Computed values

Experimentally, unstrained IrO2 (tetragonal, P42/mnm) has a density of 11.7 g/cm³ (298 K). DFT (r2SCAN) gives IrO2 in Pa-3 ((001) biaxial strain, ε = -3%) a density of 13.04 g/cm³, a mean distance to the nearest neighbour of 1.979 Å, a shortest distance from Ir to its first shell of neighbours of 1.979 Å, a longest distance from Ir to its first shell of neighbours of 2.001 Å and a strain normal to the (001) plane of 3.049 %.

r2SCAN+rVV10 predicts that Sb3Se4 in R-3m (-3.6% uniaxial strain parallel to [11-20]) has a calculated band gap of 0.00 eV.

In the lab, C14H8O2 (P21/c) shows a volume of 9.96 Å³/atom (diffraction). rVV10 predicts that C14H8O2 in P2_1/c has a volume of 9.4 Å³ per atom.

MACE-MPA-0 (machine-learned potential) gives CoPd7Si2 in I4/mmm a shear modulus (Hill average) of 57.38 GPa, a Young's modulus (Hill average) of 152.6 GPa, an elastic constant C11 of 213.0 GPa, an elastic constant C12 of 121.8 GPa, an elastic constant C13 of 114.0 GPa and an elastic constant C33 of 219.9 GPa.

AM05 predicts that Sr2CN2H2 in P-3m1 has a volume of 16.9 Å³ per atom.

Experimentally, unstrained InS (orthorhombic, Pnnm) has a smallest direct gap of 2.58 eV (single crystal, 10 K, optical absorption). WC predicts that InS in Pnnm (+3% uniaxial strain along [100], other dimensions held) has a calculated smallest direct gap of 1.762 eV.

DFT (r2SCAN) predicts that Y2FeCoGe4 in C2 (+2.25% biaxial (001) strain at constant perpendicular cell length) has a calculated band gap of 0.00 eV.

DFT-PBEsol predicts that Mn4VFeTi2N2 in I4/mmm has a calculated band gap of 0.00 eV.

CHGNet 0.3.0 (machine-learned potential) predicts that ZrTa4Mo in Amm2 has a volume of 18.6 Å³ per atom.

When FeAs (Pnma) is measured, the band gap is 0 eV (metallic, no gap). PBEsol+SOC predicts that FeAs in I4_1md has a calculated band gap of 0.00 eV.

hybrid DFT (HSE06) predicts that SrPb2Te3 in P-3m1 has a lattice constant a of 4.658 Å, a lattice constant c of 11.40 Å, a density of 6.860 g/cm³ and a mean distance to the nearest neighbour of 3.283 Å.

DFT (r2SCAN) predicts that 5H-BaCrO3 in P-3m1 (remark: not the ground state) has a density of states within about 0.4 eV of the Fermi level of 0.454 states/eV per atom, a spin polarisation near the Fermi level of 99.98 % and a largest spin moment on one atom of 2.066 μB.

DFT (r2SCAN) gives ordered Ba0.5Ca0.5SnO3 in P4/mmm a formation energy of -2.43 eV per atom.

DFT (LDA) gives Ti5CN4 in R-3m a volume of 9.2 Å³ per atom.

TASK predicts that RbAgSiCl6 in P312 has an onset of strong absorption (10 per μm) of 6.487 eV, a reflectance at 589 nm of 5.377 %, a refractive index at 589 nm of 1.604, an extinction coefficient at 589 nm of 0.000, a refractive index at 193 nm of 1.890 and an extinction coefficient at 193 nm of 0.115.

GFN1-xTB (tight binding) predicts that Ge3SnC6 in R3m has a calculated band gap of 0.00 eV.

PBE0-1/3 predicts that In2Al5P6As in R3m has an onset of strong absorption (10 per μm) of 4.665 eV, a reflectance at 589 nm of 20.73 %, a refractive index at 589 nm of 2.672, an extinction coefficient at 589 nm of 0.000, a refractive index at 193 nm of 3.784 and an extinction coefficient at 193 nm of 3.146.

SCAN+rVV10 predicts that Zr2N2O in I4/mmm ((100) biaxial strain, ε = +1%) has an energy relative to the unstrained cell of 1.917 meV/atom and a mean in-plane stress, positive in tension of 1.833 GPa.

RPA@r2SCAN predicts that ordered Si0.5Ge0.5O2 in I-4 has a formation energy of -2.42 eV per atom.

DFT-PBEsol gives Zr4Si2CN in P-3m1 a density of states within about 0.2 eV of the Fermi level of 0.360 states/eV per atom, a shear modulus (Hill average) of 101.8 GPa, a Young's modulus (Hill average) of 254.6 GPa, an elastic constant C11 of 273.4 GPa, an elastic constant C12 of 98.90 GPa and an elastic constant C13 of 122.7 GPa.

DFT (LDA) gives C20H20S2 in P-1 (at 0.5 GPa) (remark: doubtful) a hole mass (harmonic mean over directions) of 3.330 m_e.

DFT (r2SCAN) gives HfWSi2C4 in P3m1 (P3m1 order with 10% unlike pairs) a density of states within about 0.4 eV of the Fermi level of 0.249 states/eV per atom and an energy relative to the P3m1 order with 20% unlike pairs of -23.84 meV/atom.

hybrid DFT (HSE06) predicts that RbNaGeF6 in P312 has a mean electron effective mass of 0.61 electron masses.

DFT (r2SCAN) gives ordered Zn0.6Cd0.2Hg0.2Se0.2Te0.8 in Pm (-3% uniaxial strain parallel to [010]) an energy relative to the unstrained cell of 4.515 meV/atom and a uniaxial stress, positive in tension of -1.590 GPa.